{"formula": "Mg₂Ti₃O₈ (magnesium titanium oxide)", "sg": "P4₃32", "xc": "PBE0", "static dielectric constant": 21.2}
{"formula": "Li₂HfP₂ (lithium hafnium phosphide)", "sg": "P3̄m1", "case": "(0001)-oriented surface", "xc": "r²SCAN+rVV10", "ionization energy [eV]": 2.54}
{"formula": "PbSnS₂ (lead tin sulfide)", "sg": "Pmc2₁", "xc": "r²SCAN+rVV10", "mean mass of the heavier carrier [mₑ]": 0.54}
{"formula": "BiMgZnAlTe2", "sg": "P3m1", "case": "(11-20) surface", "xc": "r²SCAN+rVV10", "ionization energy [eV]": 5.07}
{"formula": "Rb₂PbZnS₄ (rubidium lead zinc sulfide)", "sg": "I4̄2m", "xc": "DD-r²SCANH with spin-orbit coupling", "excess of the least direct gap over the band gap by DD-r2SCANH [eV]": 0.06}
{"formula": "ThTeSe₂", "sg": "Pm", "xc": "HSE06 with spin-orbit coupling where it matters, at 300 K", "density-of-states mass of the holes in HSE06 [mₑ]": 2.12, "density-of-states mass of the electrons in HSE06 [mₑ]": 1.74}
{"formula": "oP10-CrB₄", "xc": "r2SCAN", "volume [Å³ per atom]": 7.3, "experiment": "CrB4 (Immm): volume = 7.45 Å³/atom (diffraction)"}
{"formula": "Fe₃Ir intermetallic", "sg": "Fm3̄m", "xc": "r2SCAN", "magnetic moment [μB per atom]": 2.40}